thoreaulite (Ta2SnO6) by PBEsol => formation energy -2.6 eV/atom
rhombohedral B2NP (R3m, rhombohedral), +3% (10-10) biaxial strain by PBEsol => lowest optical phonon at the zone centre (negative if imaginary) 294.9 cm⁻¹
alpha-V2O5 (Pmmn, orthorhombic) by DD-r2SCANH => theoretical band gap 3.8 eV [expt.: band gap = 2.2 eV]
cubic CaTe (Pm-3m, cubic) by PBE0 => volume 30 Å³/atom [expt.: CaTe (Fm-3m): volume = 31.93 Å³/atom (diffraction)]
tetragonal AlAsO4 (I-4, tetragonal) by PBEsol => formation energy -2.0 eV/atom [expt.: AlAsO4 (P3121): formation enthalpy = -1431.1 kJ/mol (298.15 K)]
tetragonal Pd2YZn (P4/mmm, tetragonal) by PBEsol => elastic Debye temperature 244.7 K
cubic Fe3VSe4 (P-43m, cubic) by PBEsol => density of states within about 0.2 eV of the Fermi level 0.971 states/eV per atom, spin polarisation near the Fermi level -68.20 %, shear modulus (Hill average) 9.64 GPa, Young's modulus (Hill average) 26.21 GPa, elastic constant C11 59.99 GPa, elastic constant C12 16.58 GPa
tetragonal Cu5Pt (P4/mmm, tetragonal) by PBEsol => resistivity times mean free path, ρλ (along c) 9.526 10⁻¹⁶ Ω m²